Simulation summary

GaIn3N5Y (R3m)
functional: HSE06 hybrid DFT
heat of formation: -0.29 eV/atom

AlNi7 (I4/mmm), -0.75% biaxial strain parallel to (100)
functional: PBEsol+DMFT
computed electronic band gap: 0.00 eV

PbFCl-type lanthanum fluoride selenide
functional: PBEsol+D3
computed electronic band gap: 1.24 eV
experiment: band gap = 2.3 eV (powder, diffuse reflectance)

AlMn3V2 (P4/mmm)
functional: r2SCAN+rVV10
remark: doubtful
density of electronic states g(E) within roughly 0.2 eV on either side of the Fermi level: 0.452 states/eV per atom
electron spin polarization in an energy window around E_F: 25.74 %
maximum local spin moment: 3.150 μ_B

CdHg3STe3 (Amm2), +0.8% biaxial strain parallel to (001)
functional: Stillinger-Weber (force field)
E_strained − E_unstrained: 0.767 meV/atom
mean in-plane stress σ_∥ (positive = tensile): 0.472 GPa

GeO4Sn (Cmmm), +3% biaxial strain parallel to (001)
functional: AM05
E_strained − E_unstrained: 16.27 meV/atom
mean in-plane stress σ_∥ (positive = tensile): 7.300 GPa

AgNi7 (Fm-3m)
functional: HSE06 hybrid DFT
remark: doubtful: the cells may be in different spin or electronic states, so their differences needn't come from the stated change
lowest optical-branch frequency at the BZ center (negative for an imaginary mode): 100.6 cm-1

GeHf4Si (I422)
functional: r2SCAN meta-GGA
electrical resistivity at 300 K: 24.0 μΩ-cm